SevenNet-l3i5 (machine-learned potential) predicts that orthorhombic NaCs3S4 in #71 (remark: without LO-TO splitting) has a highest phonon wavenumber at q = 0 (without LO–TO splitting) of 473 cm-1.
DFT-PBEsol predicts that tetragonal Al2GaFe3 in #123 has a maximum local spin moment of 0.720 Bohr magnetons, an orbital contribution to the magnetic moment of the most magnetic element of 0.040 Bohr magnetons, a modulus of rigidity (Hill average) of 103.8 GPa, an isotropic Young's modulus in the Voigt–Reuss–Hill (VRH) scheme of 263.9 GPa, a C11 of 272.4 GPa and a C12 of 151.5 GPa.
optB88-vdW predicts that monoclinic Nb2PdS6 in #12 has a mean density of states in a window of roughly ±0.2 eV centred on EF of 0.170 states/eV per atom.
DFT-r2SCAN gives monoclinic Cu5Rh in #12 a mean density of states in a window of roughly ±0.2 eV centred on EF of 0.443 states/eV per atom.
DFT-PBEsol gives wurtzite-stannite Cu2CdGeS4 in Pmn21 (-0.5% biaxial strain in the (010) plane) a calculated minimum direct band gap of 0.485 eV. In the lab, unstrained Cu2CdGeS4 (Pmn21) shows a band gap of 2.04 eV (powder, external quantum efficiency edge).
DFT-HSE06 predicts that orthorhombic PbCa2Ba in #63 has a calculated band-gap energy of 0.00 eV.
PET-OMAD-S (machine-learned potential) gives AgInSn in R3m (remark: doubtful: it relaxed to a cell whose proportions differ from the given one's by over 8%) a lowest Γ-point phonon frequency excluding acoustic modes (imaginary reported as negative) of 38.36 cm-1.
DFT-PBEsol gives tetragonal FeRh4La2P3 in #115 (remark: without LO-TO splitting) a highest phonon wavenumber at q = 0 (without LO–TO splitting) of 386 cm-1.